Calculated properties

Q: What does PBE+D3(BJ) give for a 2D sheet of SnSSe in C2/m (2 monolayers)?
A: The mean nearest-neighbour (NN) spacing is 2.626 Å, the thickness d from the bottommost to the topmost atom is 9.190 Å and the mean interlayer spacing ⟨d⟩ is 5.943 Å.

Q: What does PBE+D3(BJ) give for MgZnGe4O10 in Amm2?
A: The formation energy is -1.75 eV/atom.

Q: What does PBEsol give for coesite (silicon dioxide)?
A: The calculated widest DOS gap near the Fermi level E$_{F}$ is 5.562 eV and the calculated energy of the lowest unoccupied state relative to the highest occupied state is 5.562 eV.
Measurements on SiO2 (hexagonal, P3121) find a band gap of 8.9 eV (direct).

Task: estimate the PBE result for NbMo$_{5}$ in Cmmm.
Answer: electronic DOS in a window of about ±0.2 eV centered on the Fermi energy 0.523 states/eV per atom

Task: estimate the B3LYP result for ordered Sn$_{0.5}$Si$_{0.5}$C in P$\bar{4}$m2.
Answer: calculated bandgap energy 2.56 eV

Q: What does PBEsol give for a strontium atom occupying a potassium lattice site in K$_{2}$SbNbO$_{6}$ in Pmm2 (on 1 of 8 sublattice sites)?
A: The calculated widest DOS gap near the Fermi level E$_{F}$ is 0.483 eV and the calculated energy of the lowest unoccupied state relative to the highest occupied state is 0.000 eV.

Task: estimate the PBE+D3(BJ) result for a 2D sheet of In$_{5}$GaSe$_{5}$S in Cm (2 monolayers).
Answer: mean nearest-neighbour (NN) spacing 2.580 Å, thickness d from the bottommost to the topmost atom 13.77 Å and mean interlayer spacing ⟨d⟩ 8.268 Å

Task: estimate the PET-OMat-S (machine-learned potential) result for the TiTaAl$_{4}$ (010) surface in Amm2 (film 7.8 angstroms in thickness).
Answer: E$_{surf}$ 1.75 J m⁻²

Q: What does PBE give for the (11-20) surface of AlCu in R-3m (5.6 Å film)?
A: The E$_{surf}$ is 1.13 J m⁻².

Task: estimate the HSEsol result for N substituting for O (next to 1 Ti and 2 Zr) in ZrTiO4 in Pmc21 (1 in 16).
Answer: calculated widest DOS gap near the Fermi level E$_{F}$ 2.288 eV, calculated energy of the lowest unoccupied state relative to the highest occupied state 2.010 eV, total spin moment per cell 1 μB and maximum local spin moment 0.595 μB
Experiment gives undoped ZrTiO4 (alloy, Pbcn) a band gap of 3.65 eV (diffuse reflectance at room temperature).

Q: What does PBEsol give for a neutral Ta-on-W antisite in TaW in Pm-3m (32-atom cell)?
A: The electronic DOS in a window of about ±0.4 eV centered on the Fermi energy is 0.752 states/eV per atom.

Q: What does PBE+D3(BJ) give for a neutral vacancy on the selenium sublattice (site 5 of 6) in SnPt$_{3}$S$_{2}$Se$_{6}$ in P3m1 (36 atoms per supercell, pure elements as reference) (remark: doubtful: it relaxed to a cell whose proportions differ from the given one's by over 8%)?
A: The E$_{form}$ is 2.08 eV.

Task: estimate the PBEsol result for a neutral vacancy on the germanium sublattice in Mg$_{2}$SnGeO$_{6}$ in R3 (40 atoms per supercell, pure elements as reference).
Answer: E$_{form}$ 11.45 eV

Q: What does MACE-MPA-0+D3(BJ) (machine-learned potential) give for ZrV$_{2}$O$_{6}$H$_{2}$ in P$\bar{3}$m1 (remark: doubtful: it relaxed to a cell whose proportions differ from the given one's by over 8%)?
A: The V/N is 17.0 Å³/atom.

Q: What does PBEsol give for the (100) surface of WMoN in I-4m2 (4.2 Å film)?
A: The mean nearest-neighbour (NN) spacing is 2.082 Å, the geometric slab thickness excluding atomic radii is 2.497 Å and the shortest interatomic distance is 2.043 Å.

Q: What does LDA give for Sb$_{8}$Te$_{3}$Se$_{2}$S$_{7}$ in Pm?
A: The electron effective mass m* is 0.28 mₑ.